DFT results

defect chalcopyrite cadmium indium selenide / PET-MAD-S 1.6 (machine-learned potential) / atomic volume: 29.3 Å³/atom
MgHg4SeTe4 in I-4, #82, uniaxial [110] strain of +1.5% / r2SCAN / atomic volume: 34.0 Å³/atom
Mo3WS8 in Pmm2, #25, external pressure of 4.5 GPa / PET-OMAD-S+D3(BJ) (machine-learned potential) / atomic volume: 15.5 Å³/atom
Sc2RbCsSe4 in C2/m, #12, uniaxial [001] strain of -1.5% / SevenNet-0 (machine-learned potential) / atomic volume: 29.0 Å³/atom
Ti2NbZrSi4 in Cmmm, #65 / optB88-vdW / atomic volume: 16.2 Å³/atom
C11b NbSi2 in I4/mmm, +0.5% biaxial strain in the (001) plane / PBE / atomic volume: 14.9 Å³/atom [expt.: unstrained NbSi2 (P6222): volume = 14.60 Å³/atom (diffraction)]
In3P2As in P3m1, #156 / PBEsol / atomic volume: 26.3 Å³/atom
titanium orthosilicate (TiSiO4) in P-3m1, #164, external pressure of 2 GPa / r2SCAN / atomic volume: 19.8 Å³/atom
ZnSnTe2 in P-6m2, #187 / rev-vdW-DF2 / atomic volume: 37.6 Å³/atom
alpha-alumina / r2SCAN / atomic volume: 8.5 Å³/atom [expt.: volume = 8.49 Å³/atom (298 K, diffraction)]
Al2SrSi2 in P-3m1, #164, external pressure of 3 GPa / r2SCAN / atomic volume: 21.7 Å³/atom
TiSiGe in Pnma, #62 / PBE / atomic volume: 15.3 Å³/atom
ZnMg5O6 in P4/mmm, #123 / MACE-MPA-0 (machine-learned potential) / atomic volume: 9.7 Å³/atom
CoBa2Se2O6Cl2 in Pnnm, #58, uniaxial [010] strain of -0.5% / MACE-MPA-0 (machine-learned potential) / atomic volume: 18.7 Å³/atom [expt.: unstrained CoBa2Se2O6Cl2 (Pnnm): volume = 17.72 Å³/atom (293 K, diffraction)]
Al2In4N3Sb3 in Cm, #8 / PBE / atomic volume: 23.2 Å³/atom
La2Co2AlAs in P4mm, +1% biaxial strain in the (001) plane / PET-OMat-S (machine-learned potential) / atomic volume: 21.4 Å³/atom